Computed values

Ta5NbC3 [P31m, trigonal] (same cell size and shape as Hf5NbC3) was studied in SCAN+rVV10, where its N(E) within ~0.2 eV of E_F equals 0.274 states/eV per atom.
Pb4SnS3Se2 [I4/mmm, tetragonal] (2 GPa) was studied in r2SCAN meta-GGA, where its atomic volume equals 27 Å3/atom.
Within HSE06 hybrid DFT, Sr2Sc2O5 [P4/mmm, tetragonal] is found to have a calculated direct band gap of 3.490 eV and an optical transition energy (median) of 9.635 eV.
Within HSE06 hybrid DFT, ordered MgSe0.125Te0.875 [Pmm2, orthorhombic] ([010] axis strained uniaxially by +4.5%) is found to have a longest Se–neighbour distance in the first coordination sphere of 2.651 Å and an average lateral strain of -1.589 %.
Within GGA-PBEsol, PtCo4Al5 [P4/m, tetragonal] is found to have a N(E) within ~0.2 eV of E_F of 0.502 states/eV per atom, a spin polarization around the Fermi energy of 46.98 % and a largest atomic spin magnetic moment of 0.371 μ_B.
UCuSn [P6_3/mmc, hexagonal] (+1% biaxial strain parallel to (0001)) was studied in r2SCAN meta-GGA, where its magnetic moment equals 1.0 Bohr magnetons per atom.
Within HSE06 hybrid DFT, Cr4TiSe8 [P-3m1, trigonal] is found to have a largest atomic spin magnetic moment of 3.057 μ_B.
PtNi2Si4 [R-3m, rhombohedral] was studied in DFT-LDA, where its atomic volume equals 13 Å3/atom.
CoNiAs [P4/nmm, tetragonal] was studied in OFR2, where its N(E) within ~0.2 eV of E_F equals 0.332 states/eV per atom and its relative energy E_rel (reference: P-62m structure) equals -76.09 meV atom⁻¹.
Within GGA-PBEsol, Mg4Co8Al3Si [Pm-3m, cubic] is found to have a bulk modulus B of 156 GPa.
Within r2SCAN meta-GGA, Cs2RbScF6 [Fm-3m, cubic] is found to have a ΔH_f of -3.6 eV atom⁻¹.
Within optB88-vdW, SiSb4Se7 [P-3m1, trigonal] (same cell size and shape as SiSb4Te7) (remark: doubtful: the gap is so narrow that the bands may be crossed or inverted) is found to have a calculated electronic band gap of 0.1 eV.
rutile VO2 was studied in PET-OMat-S (machine-learned potential) (remark: doubtful: it relaxed to a cell whose proportions differ from the given one's by over 8%), where its atomic volume equals 10 Å3/atom. Measurements on it find a volume of 9.77 Å³/atom (diffraction).
Within HSE06 hybrid DFT, AgNa4Cl5 [Immm] is found to have a bulk modulus B of 28 GPa.
Nb2AlN [P6_3/mmc, hexagonal] (+1.2% biaxial strain parallel to (10-10)) was studied in r2SCAN meta-GGA, where its atomic volume equals 14 Å3/atom.
Within HSE06 hybrid DFT, Cs2La2TeSe3 [P3m1, trigonal] (+2% biaxial strain parallel to (11-20)) is found to have an atomic volume of 39 Å3/atom.
Within SCAN, CoAgAl2 [Fm-3m, cubic] (remark: doubtful: it includes the strain energy of another functional's geometry) is found to have a ΔH_f of -0.2 eV atom⁻¹.
Within DFT-LDA, fluorite-type AuIn2 (-1.5% biaxial strain parallel to (110)) (remark: doubtful) is found to have a strain energy per atom of 1.923 meV atom⁻¹.
Zr2I4BrCl [Pm, monoclinic] (6 GPa) was studied in SCAN, where its calculated electronic band gap equals 0.0 eV.
Na2PbSnO4 [P-6m2, hexagonal] was studied in MACE-MPA-0 (machine-learned potential), where its C11 equals 77.70 GPa, its C12 equals 79.99 GPa, its C13 equals 19.29 GPa, its C33 equals 118.8 GPa and its C44 equals 35.31 GPa.
Within SevenNet-l3i5 (machine-learned potential), Al8Pb [I4/mmm, tetragonal] is found to have an atomic volume of 18 Å3/atom.
Li9Zn2 [C2/m, monoclinic] was studied in GGA-PBEsol, where its ΔH_f equals -0.1 eV atom⁻¹.
InAl5P2As4 [P3m1] (at 0.5 GPa) was studied in HSE06 hybrid DFT, where its electron band mass equals 0.33 m₀.
Within MACE-MPA-0 (machine-learned potential), Eu3SnSeTe3 [R3m, rhombohedral] is found to have a G_H of 22.68 GPa, an aggregate Young's modulus Y (VRH) of 57.09 GPa, a C11 of 67.82 GPa, a C12 of 20.61 GPa, a C13 of 29.78 GPa and a C33 of 58.29 GPa.